Simulation summary

crystal & symmetry & case & method & volume [Å³ per atom] & expt. \\
\hline
orthorhombic tridymite (SiO2) & #20 & - & non-SCC DFTB (tight binding) & 14 & volume 15.08 Å³/atom (diffraction) \\
Co7Ti4Ge6 & #229 & uniaxial strain ε = +2% along [111] & DFT-PBEsol & 13 & - \\
Al7CoTi4 & #44 & -3% biaxial strain parallel to (001) & SevenNet-l3i5 (machine-learned potential) & 15 & - \\
TaSiC2 & #115 & - & DFT-PBEsol & 12 & - \\
GeV4C4Sn & P3m1 & - & MACE-MPA-0 (machine-learned potential) & 13 & - \\
Hg2Cd2SeSTe2 & Pmm2 & - & PET-OMat-S+D3(BJ) (machine-learned potential) & 31 & - \\
R-Nb2O5 & - & - & SevenNet-l3i5 (machine-learned potential) & 15 & volume 14.64 Å³/atom (diffraction) \\
Zn2Na2CSe & #99 & uniaxial strain ε = +2.4% along [001] & DFT-PBEsol & 18 & - \\